DFT results

BiSb₃Se₂Te₄ (010) in Cm, no. 8, 4.2 Å film by PBE+D3(BJ) → surface energy per unit area 0.4 J/m^2
La₅Pb₃ in P6₃/mcm, no. 193 by DFT (PBEsol) → density of states N(E) averaged over approximately EF ± 0.4 eV 1.079 states/eV per atom
Suzuki-type Li₆MgCl₈, neutral vacant Cl site (6-fold site), 30-atom cell by DFT (PBEsol) → cell spin magnetic moment 1 μ_B, maximum site-projected spin moment 0.015 μ_B
TaPtSe₄ in P3̄m1, no. 164, P-for-Se substitution (next to 3 Pt), 1 in 16 by rev-vdW-DF2 → unit-cell parameter a 3.607 Å, cell length c 11.52 Å, average nearest-neighbor distance at the 3-coordinate dopant site 2.372 Å, change in cell volume per atom -2.400 %
ZnInGaTe4 in C2 by HSEsol → calculated band-gap energy 1.7 eV
Ti2CS in P63/mmc by DFT (PBEsol) → density of states N(E) averaged over approximately EF ± 0.4 eV 0.291 states/eV per atom
Ba₂Zr₆BCl₁₇ in I4/m, no. 87, Se-for-Cl substitution (site 4 of 4), 1 in 17 by DFT (PBEsol) → calculated energy gap between occupied and unoccupied states 0.000 eV
MnP-type nickel monosilicide in Pnma, no. 62 by DFT (PBE) → formation energy -0.5 eV per atom; vs expt.: formation enthalpy = -20.5 kcal/mol (298 K, listed as formation energy)
Ti₂NBr in P6̄m2, no. 187, O-for-N substitution, under -1% of biaxial strain in the (0001) plane (on the ordered crystal's own axes), 1 in 9 by DFT (PBEsol) → unit-cell parameter a 3.035 Å, cell length c 6.497 Å, average nearest-neighbor distance at the 6-coordinate dopant site 2.207 Å, change in cell volume per atom 0.083 %
Li3Ga2AlSO5 in P1 by SevenNet-0 (machine-learned potential) → cell volume per atom 10 Å³/atom
SrCdZnAs₂ in P3m1, no. 156 by DFT (PBEsol) → elastic modulus C44 17.06 GPa
TaInSe₂ (112̄0) in P6̄m2, no. 187, 6.8 Å film by DFT (PBEsol) → density of states N(E) averaged over approximately EF ± 0.2 eV 0.444 states/eV per atom
In₂GaAsSb₂ in P3m1, no. 156, Zn-for-In substitution (next to 3 As and 1 Sb), 1 in 8 by DFT (PBE) → substitutional energy 0.3 eV
SiO₂ (silica) in I4̄, no. 82 by SevenNet-l3i5 (machine-learned potential) → cell volume per atom 17 Å³/atom; vs expt.: SiO2 (P3221): volume = 12.55 Å³/atom (diffraction)
Ca2MgP2O8 in R-3m by DFT (PBEsol) → one-third of the trace of the high-frequency dielectric tensor 3.233, mean long-wavelength refractive index 1.798, birefringence Δn (ne − no) 0.042
ScAl2InN4 in Cmmm by optB88-vdW (remark: doubtful: the cell and its end members may not have kept one structure) → energy of mixing ΔE_mix (reference states: Sc₃InN₄ and Al₃InN₄, both in space group Cmmm) 106.9 meV per atom
TlGaPAs (112̄0) in P3m1, no. 156, 4.1 Å film by DFT (PBEsol) → ionization potential 5.4 eV
MgO (magnesium oxide), (110) face, 22.5 Å film by rigid-ion Morse (force field) → surface energy per unit area 2.0 J/m^2; vs expt.: MgO (Fm-3m): mean surface energy = 1 J/m² (298 K)
InGaP2 in Pmn21, (100) surface, 6.0 Å film by DFT (PBEsol) → ionization potential 5.5 eV
PdSeO₃ (palladium selenite) in P2₁/m, no. 11, two-dimensional structure, 1 layer by HSE06@PBE → calculated band-gap energy 2.6 eV; vs expt.: PdSeO3 (P21/m): optical gap = 2.71 eV (nanostructure, 2 layers, UV-vis absorption)
PtSSe in P3̄m1, no. 164 by rVV10 → density of states N(E) averaged over approximately EF ± 0.4 eV 0.195 states/eV per atom
PtNiGeSi in P21/m, (010) surface, 3.5 Å film by optB88-vdW (remark: doubtful: it includes the strain energy of another functional's geometry) → surface energy per unit area 1.3 J/m^2
SrPd₃Pt₂ in Cmmm, no. 65 by MACE-MPA-0 (machine-learned potential) → transverse elastic wave velocity in the polycrystal 2.077 km/s, Debye temperature (elastic) 258.6 K
Ta2O5 in Cmmm, (010) surface, 19.7 Å film by r2SCAN meta-GGA → ionization potential 5.9 eV
Be (beryllium) in P6₃/mmc, no. 194 by WC → density of states N(E) averaged over approximately EF ± 0.4 eV 0.066 states/eV per atom
Pt₂Ga₃, slab cut parallel to the (0001) plane, about 10 Å thick, with Al for the outermost Ga by WC → density of states N(E) averaged over approximately EF ± 0.2 eV 0.186 states/eV per atom
ordered BiBr₀.₅I₂.₅ in Cm, no. 8 by HSEsol → calculated band-gap energy 2.8 eV
BeCdSeS in Pmm2, no. 25, neutral Cu interstitial, 32-atom cell, from the pure elements by DFT (PBEsol) → energy of formation 2.6 eV
Mg₂TiSiO₆ in R3, no. 146 by rigid-ion Morse (force field) → cell volume per atom 10 Å³/atom
MgCdZnO3 in P21/m, Cu substituting for Cd, 1 in 4 by PET-OMat-S (machine-learned potential) → substitutional energy 1.3 eV
Fe₂CoNi in P4/mmm, no. 123 by DFT (PBE) (remark: doubtful: it includes the strain energy of another functional's geometry) → formation energy 0.0 eV per atom
AuSn4 in C2/c, As substituting for Sn, 1 in 24 by DFT (PBEsol) → substitutional energy 0.3 eV